| Crystal | Space group | System | Theory | Remark | Result | measured |
|---|---|---|---|---|---|---|
| LaYTa2O8 | P2 | +1% uniaxial strain along [010] | PET-OMAD-S (machine-learned potential) | - | mean atomic volume 13.2 Å³/atom | - |
| trigonal magnesium zinc telluride MgZnTe2 | P3m1 | - | MACE-MPA-0+D3(BJ) (machine-learned potential) | - | mean atomic volume 31.0 Å³/atom | - |
| rhombohedral titanium tungsten carbide Ti4WC5 | R-3m | +2% [0001] uniaxial strain | SevenNet-0 (machine-learned potential) | - | total energy per atom referenced to zero strain 3.331 meV per atom; uniaxial tensile stress (negative in compression) 5.228 GPa | - |
| hexagonal scandium aluminum carbide ScAl3C3 | P63/mmc | +1% [0001] uniaxial strain | HSE03 | - | computed band gap 0.63 eV | - |
| monoclinic indium gallium phosphide InGaP2 | Cm | - | r2SCAN | - | orientationally averaged effective hole mass (harmonic average) 0.209 m_0 | - |
| W2Se3Te | - | atomically thin sheet, isotropic in-plane strain of -2% | PBE | - | computed band gap 1.42 eV | - |
| B1 LiCl | - | -1.6% [001] uniaxial strain | PBEsol | - | computed E_g (direct) 6.401 eV | unstrained LiCl (NaCl structure, Fm-3m): band gap = 9.5 eV (approximate value) |
| RbAgIn2Br8 | P-1 | at 2 GPa | r2SCAN | - | computed band gap 1.35 eV | - |
| tetragonal perovskite TiBaO3 | - | (110) in-plane biaxial strain of -1.2% | GW (G0W0@PBEsol) | - | computed E_g (direct) 3.854 eV | unstrained TiBaO3 (P4mm): smallest direct gap = 3.05 eV (298 K, optical absorption) |
| hexagonal VInP2Br2 | P-6m2 | -3% [1-100] uniaxial strain | PBE+D3(BJ) | - | average transverse strain 0.951 % | - |
| Bi5Sb3 | R3m | -0.8% uniaxial strain along [11-20] | PET-OMAD-S (machine-learned potential) | - | total energy per atom referenced to zero strain 0.337 meV per atom; uniaxial tensile stress (negative in compression) -0.394 GPa | - |
| trigonal magnesium zinc oxide MgZn2O3 | P3m1 | - | HSE06@PBE | - | computed band gap 3.15 eV | MgZn2O3 (alloy, P63mc): band gap = 3.99 eV (film, optical transmission) |
| orthorhombic AlGa3P2As2 | Amm2 | - | PBE | - | distance from Al to its farthest first-shell neighbor 2.460 Å | - |
| rhombohedral sodium lithium niobium oxide NaLiNb2O6 | R3 | - | GW (G0W0@PBE) | - | computed band gap 4.62 eV | - |
| monoclinic Pt3ZrSi3Ge | Pm | (001) in-plane biaxial strain of +2% | PBEsol | - | lattice constant a 5.770 Å; cell parameter along the b axis 3.903 Å; c 5.790 Å; density 10.82 g/cm^3; mean NN distance 2.500 Å; smallest first-neighbour distance of zirconium 2.669 Å | - |
| trigonal gallium aluminum phosphide GaAlP2 | P3m1 | - | r2SCAN | - | softest optical mode frequency at q = 0 (negative if unstable) 96.88 cm-1 | - |
| HSnPO3 | - | atomically thin sheet | PBEsol | - | computed E_g (direct) 4.150 eV | - |
| NiAs-type PtSn | P63/mmc | -3% uniaxial strain along [11-20] | MACE-MPA-0 (machine-learned potential) | - | softest optical mode frequency at q = 0 (negative if unstable) 77.28 cm-1 | - |
| orthorhombic tantalum niobium phosphide TaNbP2 | Imm2 | Imm2 chemical order, 50% hetero-pairs | r2SCAN | - | configurational energy relative to the ordered Imm2 structure containing 17% unlike pairs -1.120 meV per atom | - |
| monoclinic cadmium mercury zinc sulfide Cd2HgZn2S5 | Cm | - | PBE | - | mean atomic volume 23.6 Å³/atom | - |
| 4H-SiC | P63mc | -1% uniaxial strain along [0001] | PET-MAD-S 1.6+D3(BJ) (machine-learned potential) | - | total energy per atom referenced to zero strain 1.655 meV per atom; uniaxial tensile stress (negative in compression) -5.143 GPa | - |
| GeSn3O4 | - | sheet | SCAN | doubtful: it includes the strain energy of another functional's geometry | E_form -1.25 eV per atom | - |
| hexagonal ScBN2 | P-6m2 | - | rev-vdW-DF2 | without LO-TO splitting | ω_max(Γ) 947 cm-1 | - |
| PdTa2S4Se2 | - | sheet, +0.5% biaxial strain in its plane | PBEsol | - | electron work function 5.68 eV | - |
| CsCl-type FeCo | - | - | LDA | - | elastic constant C44 155.7 GPa; maximum local spin moment 2.648 μB | ordered moment = 2.8 μB (for Fe, ordered alloy, approximate, neutron diffraction and magnetization) |
| Cu4ICl3 | P-43m | -1% biaxial strain in the (111) plane | optB88-vdW | - | mean atomic volume 21.4 Å³/atom | - |
| Cu3Sb2 | Pn-3m | - | PET-OMat-S (machine-learned potential) | - | elastic constant C11 76.06 GPa; elastic constant C12 75.94 GPa; elastic constant C44 1.38 GPa | - |
| tetragonal CoBa2Si2O7 | - | AFM, alternating (100) planes | r2SCAN | - | maximum local spin moment 2.652 μB | - |
| trigonal Zr2HfCN2 | P3m1 | at 2 GPa | PBE | - | change in cell volume -0.800 % | - |
| Ba2AlTaO6 | P4/mmm | - | PBE | - | VRH shear modulus G 104.3 GPa; VRH Young's modulus 255.6 GPa; elastic constant C11 307.2 GPa; elastic constant C12 99.99 GPa; elastic constant C13 99.31 GPa | - |
| W2Nb2Se7Te | Pm | - | SCAN | doubtful: it includes the strain energy of another functional's geometry | E_form -0.64 eV per atom | - |
| hexagonal europium yttrium cobalt carbide Eu2YCo13C2 | P6/mmm | - | PBE+U | - | maximum local spin moment 6.690 μB | - |